PET-MAD-S 1.6 (machine-learned potential) gives tetragonal KAlTe2 (No. 140) a V/N of 32.5 A^3/atom.
vdW-DF-cx predicts that rhombohedral GaIn3O6 (No. 146) has a V/N of 12.3 A^3/atom.
MACE-MPA-0 (machine-learned potential) gives MgCdPbO4 (Imma) a V/N of 13.8 A^3/atom.
PBE+D3(BJ) predicts that rhombohedral AsP (No. 160) has a V/N of 18.3 A^3/atom.
PBE gives orthorhombic TiNbGe4 (No. 22) a V/N of 16.3 A^3/atom.
MACE-MPA-0 (machine-learned potential) predicts that cubic Cu3AgI4 (No. 215) has a V/N of 30.1 A^3/atom.
PBE predicts that In2Ga2AlSb5 (Cm) has a V/N of 32.5 A^3/atom.
GFN1-xTB (tight binding) predicts that SnGe2Si3C6 (P-62m) has a V/N of 17.8 A^3/atom.
PBE predicts that trigonal Si5C3 (No. 156) has a V/N of 12.4 A^3/atom.
PET-MAD-S 1.6 (machine-learned potential) predicts that wurtzite ZnS (P63mc) has a V/N of 19.6 A^3/atom. In the lab, it shows a volume of 19.81 Å³/atom (diffraction).
PET-OMat-S (machine-learned potential) predicts that orthorhombic ThNi (No. 62) has a V/N of 21.5 A^3/atom. Experimentally, it has a volume of 21.84 Å³/atom (diffraction).
PBE gives tetragonal AlGaAs2 (No. 123) a V/N of 19.2 A^3/atom.
rigid-ion Morse (force field) gives CaCoSi2O6 pyroxene a V/N of 11.3 A^3/atom. When CaCoSi2O6 (C2/c) is measured, the volume is 11.09 Å³/atom (diffraction).
Tersoff (force field) gives cubic C (No. 227) a V/N of 5.7 A^3/atom. Measurements on it find a volume of 5.67 Å³/atom (diffraction).
PET-OMAD-S (machine-learned potential) gives triclinic WVSi4 (No. 2) a V/N of 13.0 A^3/atom.
r2SCAN gives beta-Si3N4 a V/N of 10.4 A^3/atom. In the lab, it shows a volume of 10.39 Å³/atom (200 K, diffraction).
PBEsol gives monoclinic HfV2TiO8 (No. 6) a V/N of 16.6 A^3/atom.
PBEsol predicts that In2AlAs2Sb (P3m1) has a V/N of 28.4 A^3/atom.
PBEsol predicts that KRbZrF6 (P-3m1) has a V/N of 16.5 A^3/atom.
r2SCAN+rVV10 predicts that orthorhombic CrOCl (No. 59) has a V/N of 15.7 A^3/atom.
PBE gives orthorhombic Hf2SnGeO8 (No. 71) a V/N of 12.0 A^3/atom.
PBEsol+D3(BJ) predicts that Al2In2PAs2Sb (Pmm2) has a V/N of 25.3 A^3/atom.
PBE predicts that trigonal In2GaAlP4 (No. 156) has a V/N of 23.6 A^3/atom.
MACE-MPA-0 (machine-learned potential) predicts that w-InN has a V/N of 16.2 A^3/atom. In experiments on it, the volume is 15.39 Å³/atom (diffraction).
PBE+D3(BJ) gives 3R-MoS2 (No. 160) a V/N of 17.2 A^3/atom. Experimentally, it has a volume of 17.68 Å³/atom (diffraction).
PET-OMat-S (machine-learned potential) predicts that hexagonal ThAg2 (No. 191) has a V/N of 23.2 A^3/atom. In experiments on ThAg2 (P6/mmm), the volume is 22.65 Å³/atom (diffraction).
PBEsol gives triclinic Pd3PtSe4S4 (No. 2) a V/N of 20.6 A^3/atom.
MACE-MPA-0 (machine-learned potential) gives monoclinic Sc2Ti2O7 (No. 12) a V/N of 13.5 A^3/atom.
PET-OMat-S (machine-learned potential) predicts that cubic Ga4SbP3 (No. 215) has a V/N of 23.0 A^3/atom.
rigid-ion Morse (force field) gives orthorhombic TiSiO4 (No. 31) a V/N of 9.4 A^3/atom.
PBEsol gives GeSi3 (Pmma) a V/N of 20.8 A^3/atom.
PBE predicts that monoclinic FeMo2Ni2 (No. 12) (remark: not the ground state) has a V/N of 12.8 A^3/atom.